DFT results

formula; space group; system; method; remark; result; experiment
Ba₃Lu₂O₇; I4/mmm, #139; -; HSE; -; calculated band gap 0.00 eV; -
AlPrZn(201̄) surface; C2/m, #12; -; r²SCAN; -; work function 3.11 eV; -
GaIr₃La₆; P2₁/m, #11; -; r²SCAN; -; volume 30.0 Å³ per atom; -
GePdSr₂; Amm2, #38; -; r²SCAN, harmonic; -; "lowest optical phonon at Γ (negative if imaginary) by r2SCAN 51 cm⁻¹; highest phonon at Γ without the LO shift by r2SCAN 207 cm⁻¹; lowest phonon among the waves that double the cell (negative if imaginary) by r2SCAN 38 cm⁻¹; most imaginary phonon (negative, or 0 if there is none) by r2SCAN 0 cm⁻¹; top of the phonon spectrum by r2SCAN 207 cm⁻¹; mean phonon frequency by r2SCAN 103 cm⁻¹"; -
anti-K2NiF4-type Bi₂Ca₄O; -; point defect Ag_Ca; the study of a defect (r²SCAN+rVV10, against HSE06's band edges); -; "defect's formation energy in mid-gap, under the growth that favours it 0.72 eV; defect's formation energy in mid-gap on its cheapest site, under the growth that favours it 0.72 eV"; -
AgTe5; Cmcm; -; r²SCAN+D4; -; bulk modulus 50 GPa; -
O₄SrTe; P2₁/c, #14; -; r²SCAN+rVV10; -; "shear modulus 32 GPa; Young's modulus 80 GPa"; -
GdO₉Ta₃; Pnma, #62; -; HSE; -; calculated band gap 4.32 eV; -
Ruddlesden-Popper O₄Sr₂Ti; I4/mmm, #139; -; r²SCAN+U; -; volume 13.6 Å³ per atom; volume 13.58 Å³/atom (diffraction)
Ca₂CuP₃Zn₂(112̄0) surface; P6₃/mmc, #194; slab: large; the study of adsorption in HSE06+D4 (starting from r²SCAN's structures); -; adsorption energy of CO by HSE06+D4 -0.91 eV; -
BaLa₄O₁₅Ti₄; P3c1, #158; -; DD-r²SCANH with spin-orbit coupling; -; calculated band gap 5.01 eV; BaLa4O15Ti4 (P-3c1): band gap 3.85 eV (powder, diffuse reflectance onset)
MoW(331) surface; Fd3̄m, #227; -; r²SCAN; -; surface energy 3.47 J/m²; -
C15 Bi₂Cs(210) surface; -; -; r²SCAN+rVV10; -; work function 2.97 eV; -
Hf3C2; Fddd; -; r²SCAN; -; adsorption energy of F by r2SCAN -2.737 eV; -
Bi₈Ga₁₆S₃₁W; P1, #1; -; r²SCANh; -; magnetic moment 0.07 μB per atom; -
Ca2Pd6Sb; R-3m; (01-12) surface; r²SCAN; -; surface energy 1.14 J/m²; -
Cd₂NiRh₃(101̄7) surface; R3̄m, #166; spin polarisation off; r²SCAN; -; work function 4.40 eV; -
Cu4Al3; R-3; -; r²SCAN; -; formation energy -0.21 eV per atom; -
β-Ga2Se3; Cc; -; HSE; -; "calculated least direct gap 2.12 eV; calculated band gap with spin-orbit coupling 2.06 eV"; band gap 1.98 eV (β, 300 K, electrical)
AlCdMg₁₄; P6̄m2, #187; -; r²SCAN; -; bulk modulus 43 GPa; -
Ca₅Ni₉P₇; P6̄, #174; -; r²SCAN+rVV10; -; "shear modulus 44 GPa; Young's modulus 113 GPa"; -
LaZn3Ge; I4mm; (112) surface; r²SCAN; -; surface energy 1.10 J/m²; -
Al₁₅CuO₃₂Sn₈; P1, #1; -; r²SCAN; the magnetic order is undecided; magnetic moment 0.04 μB per atom; -
GdMg2Cu; Cmcm; -; r²SCAN; -; "density 5.14 g/cm³; energy above competing phases 8 meV/atom; cohesive energy 2.98 eV/atom; states at Fermi level 0.51 per eV per atom"; -
N₄₀PdSi₂₉; P1, #1; -; r²SCAN; -; volume 10.5 Å³ per atom; -
monoclinic AsGe; -; -; HSE; -; calculated band gap 1.02 eV; band gap 0.8 eV (monoclinic layered, single crystal, 77 K, scanning tunnelling spectroscopy)
SrAu2SnS4; I222; -; an optimally tuned hybrid (PBE-based); -; "tuned share of exact exchange at short range 27.5 %; spread of the Wannier function that it's tuned on 2.16 Å²"; -
K₂Se₃Te; P2₁/c, #14; -; r²SCAN; -; bulk modulus 11 GPa; -
NiCdBi; F-43m; (111) surface; the study of adsorption in HSE06+D4 (starting from r²SCAN's structures); -; "adsorption energy of H by HSE06+D4 -0.39 eV; adsorption energy of CO by HSE06+D4 -1.62 eV; adsorption energy of H less that of CO by HSE06+D4 1.23 eV"; -
antiperovskite AlCTb₃; -; -; r²SCAN; -; volume 23.6 Å³ per atom; -
Ag₈In₄Sr; I4/mmm, #139; -; r²SCAN; -; volume 20.9 Å³ per atom; -
Cu₃GePd₄(103) surface; I4/mmm, #139; -; r²SCAN; -; work function 4.51 eV; -